TaNb14Sb [P4/mmm]
functional: DFT-HSE06
near-Fermi-level density of states (DOS, window half-width ≈ 0.4 eV): 0.897 states/eV per atom

Ge6S3SeTe2 [Pm], neutral tellurium vacancy (site 2 of 2), 24-atom cell, from the pure elements
functional: SevenNet-l3i5 (machine-learned potential)
remark: doubtful: it relaxed to a cell whose proportions differ from the given one's by over 8%
energy of formation: 1.41 eV

Cs2TeI6 [Fm-3m], neutral Te interstitial, 36-atom cell
functional: DFT-r2SCAN
computed maximum gap around the Fermi energy: 1.065 eV
computed electronic gap between occupied and empty levels: 1.065 eV
observed: undoped Cs2TeI6 (Fm-3m): optical gap = 1.59 eV (UV-vis reflectance)

Sc2In3GaN6 [C2/m]
functional: DFT-r2SCAN
remark: doubtful
harmonic mean of the directional hole effective masses: 0.478 mₑ

Au2CuSn4 (001) [C2/m], 17.6 Å film
functional: DFT-r2SCAN
E_vac − E_F: 4.42 eV

LaRuSn (001) [C2/m], 9.9 Å film
functional: DFT-HSE06
remark: doubtful: it includes the strain energy of another functional's geometry
surface energy σ: 0.77 J/m²

VAlO3 (100) [P21/m], 19.6 Å film
functional: DFT-HSE06
remark: not the ground state
electron affinity: 3.54 eV

CsSnSe3 (100) [P-1], 11.8 Å film
functional: DFT-r2SCAN
electron affinity: 3.68 eV

CoNiCu4 [P3m1], (11-20) surface, 6.2 Å film
functional: DFT-HSE06
net magnetic moment μ: 0.49 μ_B/atom

iron(II) pyrophosphate (010) [C2/m], 8.0 Å film
functional: DFT-HSE06
largest local spin magnetic moment μ_spin: 3.501 μ_B

ScAl2Si2 (10-11) [P-3m1], 9.3 Å film
functional: DFT-HSE06
computed band-gap energy: 0.00 eV

Sc7Co2S2 [Imm2], (010) surface, 13.5 Å film
functional: HSE12s
E_vac − E_F: 3.66 eV